Simulation summary

At the rVV10 level, trigonal SnBiBr (tin bismuth bromide) (P3m1) (remark: without LO-TO splitting) shows a maximum zone-center phonon frequency (no LO-TO splitting) of 125 1/cm.
According to PBE, monoclinic Ru$_4$GeSi$_3$ (P2$_1$) (at 10 GPa) has an a of 6.625 Å, a length of lattice vector b of 4.706 Å, a cell length c of 6.683 Å, a density of 8.945 g/cm³, an average nearest-neighbor distance ⟨d$_{NN}$⟩ of 2.392 Å and an average nearest-neighbor distance at the 13-coordinate Ru site of 2.692 Å.
According to optB88-vdW, As4S3Te3 (C2/m) (on the lattice of Sb4S3Te3) (remark: doubtful) has a N(E) within ~0.2 eV of E$_F$ of 0.145 states/eV per atom.
Experiment gives BN (hexagonal (h-BN), P63/mmc) a smallest direct gap of 6.4 eV (film, 300 K, photocurrent spectroscopy). According to GW (G₀W₀@LDA), hexagonal BN (P-6m2) has a computed E$_g$^dir of 5.970 eV.
According to PBE, an atomically thin sheet of Ge$_2$MoCrTe$_6$ (+2% uniaxial strain in its plane, at right angles to a shortest lattice vector, other dimensions held) has a magnetic moment of 0.60 Bohr magnetons per atom.
According to rSCAN, tetragonal Pb$_2$HfSnO$_6$ (lead hafnium tin oxide) (P4/mmm) (remark: doubtful: it includes the strain energy of another functional's geometry) has an E$_f$ of -2.26 eV/atom.
According to GW (G₀W₀@PBE), orthorhombic In$_2$GaAlAs$_4$ (indium gallium aluminum arsenide) (Pmm2) has a computed E$_g$^dir of 0.923 eV.
Measurements on unstrained La2Zr2O7 (Fd-3m) find a volume of 14.35 Å³/atom (diffraction). According to PET-OMAD-S (machine-learned potential), La2Zr2O7 (Fd-3m) (-0.8% uniaxial strain along [001]) has an atomic volume of 14.4 Å³/atom.
According to PBE, monoclinic GeSiN$_2$O (P2$_1$) (+3% biaxial strain in the (100) plane) has a total energy per atom referenced to zero strain of 16.46 meV atom⁻¹ and a mean in-plane stress σ$_∥$ (positive = tensile) of 6.734 GPa.
According to GFN1-xTB (tight binding), GeSi2 (Imm2) (+1.6% biaxial strain in the (001) plane, other dimensions held) (remark: without LO-TO splitting) has a maximum zone-center phonon frequency (no LO-TO splitting) of 406 1/cm.
At the GFN1-xTB (tight binding) level, rhombohedral Ge$_7$Si$_3$ (R3m) (-1.6% biaxial strain in the (10-10) plane) shows an atomic volume of 23.2 Å³/atom.
At the MACE-MPA-0 (machine-learned potential) level, tetragonal ZnBi$_2$O$_6$ (zinc bismuth oxide) (P4$_2$/mnm) shows an E$_f$ of -1.10 eV/atom.